Simulation summary

* Hf3SnO8 (#215): DFT-LDA volume per atom 11 Å3/atom
* Sn2Ge5Si (I-42m), -2% biaxial strain in the (001) plane: DFT-LDA volume per atom 23 Å3/atom
* Pt3PdSi4 (#6), uniaxial strain ε = -1% along [100]: DFT (PBE) volume per atom 15 Å3/atom
* TiIr3Al8 (#65): DFT (PBE) volume per atom 18 Å3/atom
* Cs4TiGeCl12 (R-3m): PET-OMat-S (machine-learned potential) volume per atom 33 Å3/atom
* Fe4Co3Pd (#229): r²SCAN+rVV10 volume per atom 12 Å3/atom
* ZrGeO4 (#125): DFT (PBEsol) volume per atom 10 Å3/atom; vs measured: ZrGeO4 (I41/a): volume = 10.41 Å³/atom (diffraction)
* VSe2 (#164): PBE+D3(BJ) volume per atom 19 Å3/atom
* Ni3Cu3In2 (#160), P = 3 GPa: r2SCAN meta-GGA volume per atom 13 Å3/atom
* Rb6InAlO6 (#8): SevenNet-l3i5 (machine-learned potential) volume per atom 22 Å3/atom
* SrCaTiFeO6 (F-43m): PET-OMat-S (machine-learned potential) volume per atom 12 Å3/atom
* galena (PbS) (Fm-3m): RPBE volume per atom 28 Å3/atom; vs measured: volume = 25.91 Å³/atom (150 K, diffraction)